Formula; Space group; Case; lab value; Method; Remark; Result
Cd4P6ICl; C2; +1.6% biaxial strain in the (010) plane; -; r2SCAN; -; electron effective mass 0.33 electron masses
Mn3Fe; Pm-3m; -; -; r2SCAN; doubtful; "density of states within about 0.2 eV of the Fermi level 1.394 states/eV per atom; mean Fermi velocity 3.143 10⁵ m/s"
SnNiRhMn; F-43m; 15 GPa; -; PBEsol; -; "density of states within about 0.2 eV of the Fermi level 0.707 states/eV per atom; mean Fermi velocity 4.050 10⁵ m/s; spin polarisation near the Fermi level -30.91 %; largest spin moment on one atom 3.462 μB"
BiFeSbTe4; -; 2D sheet; -; SevenNet-l3i5 (machine-learned potential); -; formation energy -0.05 eV per atom
In2CO; R-3m; -; -; revTPSS; -; "density of states within about 0.2 eV of the Fermi level 0.193 states/eV per atom; mean Fermi velocity 4.921 10⁵ m/s"
SnCuAg2; Pmm2; -; -; SevenNet-0 (machine-learned potential); -; volume 17.8 Å³ per atom
nickelous chloride; -; 2D sheet; -; PW91+U; -; magnetic moment 0.67 μB per atom
wurtzite ZnTe; P63mc; -; -; PBEsol+D3; -; "elastic constant C33 101.1 GPa; elastic constant C44 17.27 GPa"
wurtzite AlAs; P63mc; -; AlAs (zincblende, F-43m): smallest direct gap = 3.14 eV (300 K, transmission); GW (G0W0@LDA); -; calculated smallest direct gap 2.343 eV
CoRbAsO4; Pna2_1; -; -; r2SCAN; -; magnetic moment 0.43 μB per atom
tungsten(II) oxide; Pm-3m; -; -; WC; -; density of states within about 0.2 eV of the Fermi level 0.793 states/eV per atom
AlGa2P3; P3m1; -; -; PBE; -; calculated band gap 1.68 eV
geversite (platinum diantimonide); -; -; C11 = 260 GPa (pyrite, single crystal, 298 K, ultrasonic pulse-echo), C12 = 68 GPa (pyrite, single crystal, 298 K, ultrasonic pulse-echo), C44 = 59 GPa (pyrite, single crystal, 298 K, ultrasonic pulse-echo); PET-OMAD-S (machine-learned potential); -; "shear modulus (Hill average) 51.25 GPa; Young's modulus (Hill average) 132.6 GPa; elastic constant C11 184.2 GPa; elastic constant C12 68.21 GPa; elastic constant C44 47.19 GPa; Poisson's ratio (Hill average) 0.293"
SnCd4SiO8; I-4; -1.5% strain applied along the [001] axis; -; PBEsol; -; "lattice constant a 7.679 Å; lattice constant c 6.853 Å; density 5.954 g/cm³; mean distance to the nearest neighbour 1.917 Å; shortest distance from Si to its first shell of neighbours 1.657 Å; longest distance from Si to its first shell of neighbours 1.657 Å"
CoKO2; Cmme; +2% biaxial strain parallel to (001); unstrained CoKO2 (P4/nmm): volume = 14.36 Å³/atom (diffraction); LDA; -; volume 13.5 Å³ per atom
CuCoGe2; Pmn2_1; -; -; r2SCAN; -; density of states within about 0.2 eV of the Fermi level 0.366 states/eV per atom
Sn2GeSi3N8; Pm; -; -; PBEsol; doubtful; formation energy -0.53 eV per atom
NbHf2Y; Pmm2; -; -; PBE; -; formation energy 0.21 eV per atom
CuBiO2; P4mm; at 4 GPa; -; PBEsol; -; "lattice constant a 3.993 Å; lattice constant c 3.321 Å; density 9.551 g/cm³; mean distance to the nearest neighbour 2.094 Å; shortest distance from O to its first shell of neighbours 2.021 Å; longest distance from O to its first shell of neighbours 2.021 Å"
BiKO2; P4mm; -; -; PBE+D3(BJ); -; lowest optical phonon at the zone centre (negative if imaginary) 144.8 cm⁻¹
Al3CoHf2; P6_3/mmc; -; -; PBE; -; magnetic moment 0.21 μB per atom
Hf2Se3Te; P3m1; -; -; PBE+D3(BJ); -; volume 25.3 Å³ per atom
In2TeSe; P3m1; -; -; rev-vdW-DF2; -; volume 32.9 Å³ per atom
CsCl-type LiAu; Pm-3m; -; -; PBEsol; without LO-TO splitting; highest zone-center phonon 354 cm⁻¹
indium monoantimonide; Pmmn; -3% strain applied along the [010] axis; unstrained InSb (sphalerite, F-43m): band gap = 0.17 eV (300 K, direct); rSCAN; -; calculated band gap 0.00 eV
CuH; P63mc; +1% biaxial strain in the (10-10) plane; -; PBEsol; without LO-TO splitting; highest zone-center phonon 1182 cm⁻¹
Nb3AlCN3; Pmm2; -; -; PET-OMat-S (machine-learned potential); -; formation energy -0.79 eV per atom
trigermanium tetranitride; I-43d; -2.25% biaxial strain parallel to (110); -; rev-vdW-DF2; -; calculated band gap 1.84 eV
CrMo3N4; C2/m; +1.5% strain applied along the [0001] axis; -; HSE06; -; largest spin moment on one atom 2.270 μB
Fe4HfY; F-43m; -; -; PBEsol; -; "lattice constant a 7.027 Å; density 9.393 g/cm³; mean distance to the nearest neighbour 2.620 Å"
Ni2Sr3Ge4O14; C2; -; -; PBE+U; -; largest spin moment on one atom 1.830 μB
Fe3Mo3ZrSi6; Cmm2; 20 GPa; -; r2SCAN; not the ground state; "density of states within about 0.4 eV of the Fermi level 0.447 states/eV per atom; spin polarisation near the Fermi level -15.02 %; largest spin moment on one atom 2.285 μB"